Calculated properties

- Mg1 O1 (space group Fm-3m, #225), neutral Li at an interstitial site (Li_i), 54 atoms/cell: r2SCAN+rVV10 maximum change in position of a host atom 0.226 Å
- ordered Cd0.5Zn0.5Se (space group P3m1, #156): DFT-PBEsol theoretical lowest direct bandgap 0.514 eV; vs experimental value: Cd0.5Zn0.5Se (alloy, F-43m): band gap = 2.1 eV (experimental value quoted from Adachi's 2009 compilation)
- ordered HfVS1.5Se2.5, sheet: DFT-r2SCAN (remark: doubtful: it includes the strain energy of another functional's geometry) E_f -1.23 eV/atom
- Nb2 W3 (space group Fmmm, #69): DFT-r2SCAN lattice constant a 3.209 Å, unit-cell parameter b 4.530 Å, c-axis length 22.83 Å
- Sc1 Sn2 (space group I4_1/amd, #141), Hf substitutional on Sc (Hf_Sc), doped with 12.5% hafnium: DFT (LDA) DOS near EF (about ±0.4 eV) 0.409 states/eV per atom
- Li3 P1 S4 (space group I-42m, #121): DFT-PBE volume per atom 20.0 Å^3/atom
- InBP2 (space group R3m), (11-20) surface, 7.3 Å film: DFT-r2SCAN surface energy σ 0.21 J/m^2
- ordered Ta0.25Nb0.75N (space group Imm2, #44), (100)-oriented surface, 7.4 Å slab: DFT-PBEsol E_vac − EF 4.05 eV
- ordered Sn0.1Si0.4Ge0.5 (space group I-4, #82), Al substitutional on Si (Al_Si), site fraction 1/12: SCAN (remark: doubtful: it includes the strain energy of another functional's geometry) substitutional energy 0.34 eV
- Co1 N3 Th2 (space group Immm, #71), (100)-oriented surface, 3.5 Å slab: DFT-r2SCAN (remark: doubtful) E_vac − EF 2.80 eV
- C2 Si1 Ta1 (space group R3m, #160): MACE-MPA-0 (machine-learned potential) E_f 0.05 eV/atom
- 4H-SiC (space group P63mc), (10-10) surface, 5.3 Å film, hydrogen-capped: DFT (LDA) ionization potential 5.07 eV